Calculated properties

With r2SCAN+rVV10, we obtain for C17H16O3S (P-1) a calculated VBM–CBM gap of 3.2 eV.
Calculations on NaCaCrH6 (F-43m) with HSE yield a calculated VBM–CBM gap of 4.7 eV.
With HSE, we obtain for RbCrS2 (R-3m) a calculated VBM–CBM gap of 2.5 eV.
With HSE, we obtain for K2RhF8 (C2/m) a calculated VBM–CBM gap of 2.2 eV.
With HSE, we obtain for C3H10BaNO9P3 (P-1) a calculated VBM–CBM gap of 7.7 eV.
Calculations on FrZnNiF6 (Imma) with HSE yield a calculated VBM–CBM gap of 2.9 eV.
Calculations on Rb2YbCuCl6 (Fm-3m) with HSE yield a calculated VBM–CBM gap of 1.3 eV.
Calculations on MnAs2O4 (P42/mbc) with HSE yield a calculated VBM–CBM gap of 3.3 eV.
With HSE, we obtain for LaAuAsF (P4/nmm) a calculated VBM–CBM gap of 0.0 eV.
Calculations on alpha-tetraphosphorus tetrasulfide (C2/c) with r2SCAN+rVV10 yield a calculated VBM–CBM gap of 2.2 eV.
With HSE, we obtain for SrTa2Nb2O6 (P4/mmm) a calculated VBM–CBM gap of 0.0 eV.
With r²SCAN, we obtain for CaHg3F8 (Pm-3m) a calculated VBM–CBM gap of 2.3 eV.
Calculations on NaCmSe2 (R-3m) with HSE yield a calculated VBM–CBM gap of 2.6 eV.
With HSE, we obtain for chromium tantalate (P21/c) a calculated VBM–CBM gap of 3.5 eV. Experimentally, CrTaO4 (alloy, P42/mnm) has a band gap of 2.82 eV (UV-vis diffuse reflectance).
With HSE, we obtain for Rb2TlAlSb2 (Ibam) a calculated VBM–CBM gap of 0.4 eV.
With HSE, we obtain for Cs3Au3As2 (R-3m) a calculated VBM–CBM gap of 1.9 eV.
Calculations on RbPbYCl6 (P-31c) with HSE yield a calculated VBM–CBM gap of 5.6 eV.
With r2SCAN+rVV10, we obtain for CuSbTe3 (P21/m) a calculated VBM–CBM gap of 0.0 eV.
Calculations on La2S6O21 (P-1) with HSE yield a calculated VBM–CBM gap of 7.3 eV.
Calculations on NbW4Mo3 (Pmmm) with r²SCAN yield a calculated VBM–CBM gap of 0.0 eV.
Calculations on Cs2Bi3 (Fmmm) with HSE yield a calculated VBM–CBM gap of 0.0 eV.
With r²SCAN, we obtain for FrPa2F11 (Ibam) a calculated VBM–CBM gap of 4.7 eV.
With HSE, we obtain for Li3Sr2IrO6 (P-1) a calculated VBM–CBM gap of 1.9 eV.
With r2SCAN+U+rVV10, we obtain for KBiVBr6 (P-31c) a calculated VBM–CBM gap of 2.5 eV.